## trigonal Cd$_{3}$PSb in P3m1, at 2 GPa
GGA-PBEsol results
unit-cell edge length a: 4.278 angstrom
length of lattice vector c: 7.216 angstrom
density: 7.113 g/cm³
average nearest-neighbour interatomic distance: 2.734 angstrom
mean first-shell distance at the Cd site: 2.961 angstrom

## Cr2SbTe in P-6m2, -1.2% biaxial strain in the (0001) plane
r²SCAN results
unit-cell edge length a: 4.007 angstrom
length of lattice vector c: 6.341 angstrom
density: 6.654 g/cm³
average nearest-neighbour interatomic distance: 2.791 angstrom
shortest center-to-vertex distance in the Te coordination polyhedron: 2.832 angstrom
longest Te bond length in the first coordination shell: 2.832 angstrom

## cubic ZnCa$_{3}$O$_{4}$ in Pm$\bar{3}$m
r²SCAN results
unit-cell edge length a: 4.695 angstrom
density: 4.006 g/cm³
average nearest-neighbour interatomic distance: 2.347 angstrom

## monoclinic GaAl$_{2}$P$_{3}$ in Cc, +1.5% biaxial strain in the (001) plane
GGA-PBEsol results
unit-cell edge length a: 6.788 angstrom
unit cell dimension b: 11.76 angstrom
length of lattice vector c: 6.653 angstrom
density: 2.882 g/cm³
average nearest-neighbour interatomic distance: 2.366 angstrom
shortest center-to-vertex distance in the P coordination polyhedron: 2.363 angstrom

## Sc2InAl2N5 in R-3m, R-3m order with 0% unlike pairs
GGA-PBEsol results
unit-cell edge length a: 3.089 angstrom
length of lattice vector c: 37.54 angstrom
density: 5.277 g/cm³
average nearest-neighbour interatomic distance: 2.157 angstrom

## rhombohedral SnSi$_{3}$Ge$_{4}$ in R3m, -1.5% biaxial strain in the (0001) plane
GGA-PBE results
unit-cell edge length a: 4.001 angstrom
length of lattice vector c: 40.22 angstrom
density: 4.409 g/cm³
average nearest-neighbour interatomic distance: 2.439 angstrom
shortest center-to-vertex distance in the Sn coordination polyhedron: 2.561 angstrom
longest Sn bond length in the first coordination shell: 2.673 angstrom

## orthorhombic YbCa in Pmmn, -2.25% uniaxial strain along [100]
GGA-PBEsol results
unit-cell edge length a: 3.708 angstrom
unit cell dimension b: 5.496 angstrom
length of lattice vector c: 15.11 angstrom
density: 4.596 g/cm³
average nearest-neighbour interatomic distance: 3.708 angstrom
shortest center-to-vertex distance in the Ca coordination polyhedron: 3.708 angstrom

## orthorhombic TiZrSi$_{2}$ in Pmn2$_{1}$, -1.6% biaxial strain in the (001) plane
GGA-PBE results
unit-cell edge length a: 3.668 angstrom
unit cell dimension b: 6.663 angstrom
length of lattice vector c: 5.227 angstrom
density: 5.077 g/cm³
average nearest-neighbour interatomic distance: 2.523 angstrom
shortest center-to-vertex distance in the Zr coordination polyhedron: 2.697 angstrom

## iron cobalt telluride (FeCoTe₂) in Imm2, under biaxial strain of +1.2% in the (001) plane
GGA-PBEsol results
unit-cell edge length a: 3.981 angstrom
unit cell dimension b: 10.32 angstrom
length of lattice vector c: 6.754 angstrom
density: 8.852 g/cm³
average nearest-neighbour interatomic distance: 2.531 angstrom
shortest center-to-vertex distance in the Te coordination polyhedron: 2.556 angstrom

## monoclinic Sb$_{4}$As$_{3}$I$_{3}$ in Cm, +1.5% uniaxial strain along [001]
PBE+D3(BJ) results
unit-cell edge length a: 20.96 angstrom
unit cell dimension b: 4.067 angstrom
length of lattice vector c: 7.158 angstrom
density: 5.985 g/cm³
average nearest-neighbour interatomic distance: 2.857 angstrom
shortest center-to-vertex distance in the I coordination polyhedron: 3.047 angstrom

## tetragonal Al$_{2}$BiLuO$_{6}$ in P4/mmm, at 2.5 GPa
GGA-PBE results
unit-cell edge length a: 5.267 angstrom
length of lattice vector c: 3.713 angstrom
density: 8.607 g/cm³
average nearest-neighbour interatomic distance: 2.010 angstrom

## orthorhombic AlCu$_{6}$Ge in Pmm2, +1% biaxial strain in the (100) plane
GGA-PBEsol results
unit-cell edge length a: 4.132 angstrom
unit cell dimension b: 5.222 angstrom
length of lattice vector c: 4.536 angstrom
density: 8.159 g/cm³
average nearest-neighbour interatomic distance: 2.552 angstrom
shortest center-to-vertex distance in the Cu coordination polyhedron: 2.546 angstrom

## trigonal Sn$_{2}$GeSe$_{3}$ in P$\bar{3}$m1
GGA-PBE results
unit-cell edge length a: 4.183 angstrom
length of lattice vector c: 10.30 angstrom
density: 5.819 g/cm³
average nearest-neighbour interatomic distance: 2.942 angstrom
shortest center-to-vertex distance in the Sn coordination polyhedron: 3.008 angstrom
longest Sn bond length in the first coordination shell: 3.011 angstrom

## Zn$_{2}$SiO$_{4}$-II, +1.5% biaxial strain in the (001) plane
r²SCAN results
unit-cell edge length a: 7.129 angstrom
length of lattice vector c: 6.322 angstrom
density: 4.606 g/cm³
average nearest-neighbour interatomic distance: 1.736 angstrom
shortest center-to-vertex distance in the Si coordination polyhedron: 1.641 angstrom
longest Si bond length in the first coordination shell: 1.641 angstrom
observed: unstrained Zn2SiO4 (I-42d): a = 7.007, c = 6.464 Å (diffraction structure refinement); unstrained Zn2SiO4 (willemite, R-3): density 4.04 g/cm³ (specific gravity of natural mineral)

## hexagonal MoNb$_{5}$N$_{6}$ in P$\bar{6}$m2
r²SCAN results
unit-cell edge length a: 2.944 angstrom
length of lattice vector c: 17.16 angstrom
density: 8.306 g/cm³
average nearest-neighbour interatomic distance: 2.215 angstrom

## trigonal CrAu$_{2}$ScO$_{4}$ in P$\bar{3}$m1
GGA-PBE results
unit-cell edge length a: 3.158 angstrom
length of lattice vector c: 12.26 angstrom
density: 8.704 g/cm³
average nearest-neighbour interatomic distance: 2.067 angstrom

## Pb2AsI in Amm2, at 3 GPa
rev-vdW-DF2 results
unit-cell edge length a: 4.485 angstrom
unit cell dimension b: 4.417 angstrom
length of lattice vector c: 12.16 angstrom
density: 8.497 g/cm³
average nearest-neighbour interatomic distance: 2.923 angstrom
shortest center-to-vertex distance in the Pb coordination polyhedron: 2.684 angstrom

## trigonal W$_{4}$S$_{5}$Se$_{3}$ in P3m1, -1% biaxial strain in the (0001) plane
PBE+D3(BJ) results
unit-cell edge length a: 3.165 angstrom
length of lattice vector c: 24.83 angstrom
density: 8.732 g/cm³
average nearest-neighbour interatomic distance: 2.445 angstrom
shortest center-to-vertex distance in the Se coordination polyhedron: 2.515 angstrom
longest Se bond length in the first coordination shell: 2.522 angstrom

## rhombohedral Sc$_{4}$YN$_{5}$ in R$\bar{3}$m, -1.6% biaxial strain in the (10-10) plane
GGA-PBEsol results
unit-cell edge length a: 3.222 angstrom
length of lattice vector c: 38.75 angstrom
density: 4.905 g/cm³
average nearest-neighbour interatomic distance: 2.236 angstrom
shortest center-to-vertex distance in the Y coordination polyhedron: 2.332 angstrom
longest Y bond length in the first coordination shell: 2.346 angstrom

## tetragonal ZnCd$_{2}$Se$_{3}$ in I$\bar{4}$m2, -3% biaxial strain in the (001) plane
GGA-PBE results
unit-cell edge length a: 4.131 angstrom
length of lattice vector c: 18.96 angstrom
density: 5.410 g/cm³
average nearest-neighbour interatomic distance: 2.574 angstrom
shortest center-to-vertex distance in the Cd coordination polyhedron: 2.655 angstrom
longest Cd bond length in the first coordination shell: 2.661 angstrom

## triclinic W$_{2}$NiLi$_{2}$O$_{8}$ in P$\bar{1}$
GGA-PBEsol results
unit-cell edge length a: 4.884 angstrom
unit cell dimension b: 5.546 angstrom
length of lattice vector c: 5.796 angstrom
density: 7.158 g/cm³
average nearest-neighbour interatomic distance: 1.876 angstrom
shortest center-to-vertex distance in the Ni coordination polyhedron: 1.995 angstrom
observed: a = 4.904, b = 5.597, c = 5.836 Å (triclinic, 300 K, powder XRD refinement, on the paper's own axes)

## trigonal Sb$_{2}$TeSe in P3m1, +2% biaxial strain in the (0001) plane
PBE+D3(BJ) results
unit-cell edge length a: 4.276 angstrom
length of lattice vector c: 22.21 angstrom
density: 6.375 g/cm³
average nearest-neighbour interatomic distance: 2.954 angstrom
shortest center-to-vertex distance in the Sb coordination polyhedron: 2.858 angstrom
longest Sb bond length in the first coordination shell: 3.300 angstrom

## orthorhombic Ti$_{2}$ZrHfN$_{4}$ in Pmmm, -2.4% biaxial strain in the (100) plane
GGA-PBEsol results
unit-cell edge length a: 3.154 angstrom
unit cell dimension b: 4.278 angstrom
length of lattice vector c: 6.067 angstrom
density: 8.548 g/cm³
average nearest-neighbour interatomic distance: 2.139 angstrom
shortest center-to-vertex distance in the Hf coordination polyhedron: 2.139 angstrom

## monoclinic GaInPAs in C2, I212121 order
GGA-PBE results
unit-cell edge length a: 8.251 angstrom
unit cell dimension b: 11.74 angstrom
length of lattice vector c: 5.834 angstrom
density: 4.824 g/cm³
average nearest-neighbour interatomic distance: 2.479 angstrom